Calculated properties

At the PBEsol+DMFT level, Br6CdInV (P312, #149) shows a largest paramagnetic-state d-shell local moment at long times of 3.018 μ_B and a largest instantaneous d-shell magnetic moment of 3.156 μ_B. At the r²SCAN level, Br4Cl2InRbSn (C2, #5) shows a mean high-frequency relative permittivity of 3.170 and a zero-frequency electronic refractive index (directional average) of 1.780. At the HSE level, chalcopyrite zinc germanium arsenide ([100] axis strained uniaxially by -2%) shows a theoretical min. direct gap of 0.997 eV, an energy relative to the unstrained structure of 2.224 meV atom⁻¹ and a uniaxial tensile stress (negative in compression) of -1.536 GPa. In the lab, unstrained ZnGeAs2 (I-42d) shows a band gap of 1.15 eV. According to PET-OMAD-S (machine-learned potential), NbRhTaTi (F-43m, #216) has a formation energy of -0.33 eV atom⁻¹. At the GGA-PBEsol level, Cu2KSbSe4 (I-42m, #121) shows a min. optical phonon freq. at Γ (imag. as negative) of -25.23 1/cm. According to HSE, KNbO3 (P4mm) (+2% uniaxial strain along [001], other dimensions held) has a min. optical phonon freq. at Γ (imag. as negative) of -100.9 1/cm. At the GGA-PBEsol level, RaSnCl6 (R-3) shows a Debye temperature from elastic constants of 179.3 K. At the GGA-PBEsol level, Hf3O8Sn (I-42m, #121) (ε_biax = +2.4% in the (001) plane) shows a static dielectric constant of 163.0. Measurements on unstrained Hf3O8Sn (alloy, Pbcn) find a static permittivity of 13 (dielectric measurement). At the CAM-B3LYP level, MnSe4SnTl2 (I-42m, #121) (cell parameters taken from Tl2MnSnTe4) shows a theoretical bandgap energy of 3.85 eV. According to PBE0, Pb5SSeTe3 (R3m) has an atomic volume of 31.8 Å³/atom. At the GGA-PBEsol level, Ca2LaNbO6 (R3, #146) (ε_biax = -2% in the (0001) plane) shows a static dielectric constant of 20.5. In the lab, unstrained Ca2LaNbO6 (P21/c) shows a static permittivity of 20.6 (ceramic, at 9.4 GHz). At the optB86b-vdW level, Zr4SiGe (I422) shows an atomic volume of 19.5 Å³/atom.